Compound; Theory; Volume [Å³ per atom]; experiment
1T-palladium ditelluride; r2SCAN; 25.1; volume 23.90 Å³/atom (113 K, diffraction)